1. Ge5SiN8 (Pm), -0.5% uniaxial strain along [010]: LDA (remark: doubtful) hole mass (harmonic mean over directions) 5.896 m_e
2. HgS2Sn (R3m, No. 160): r2SCAN+rVV10 volume 25.9 Å³ per atom
3. O4SnZr (Cmmm, No. 65): GW (G₀W₀@LDA) calculated band gap 3.92 eV
4. hcp titanium: PET-OMat-S (machine-learned potential) volume 17.3 Å³ per atom; vs expt.: volume 17.64 Å³/atom (diffraction)
5. rhenium(VI) chloride (R-3, No. 148), at 6 GPa: r2SCAN+rVV10 magnetic moment 0.14 μB per atom
6. Hf2S8SnV, isolated sheet: PBEsol density of states within about 0.2 eV of the Fermi level 0.330 states/eV per atom, spin polarisation near the Fermi level 94.69 %, largest spin moment on one atom 0.957 μB
7. Ga2PtRu (P4/mmm, No. 123): PET-OMat-S (machine-learned potential) bulk modulus 182 GPa
8. HgSSnTe (P4/mmm, No. 123): PBE volume 27.3 Å³ per atom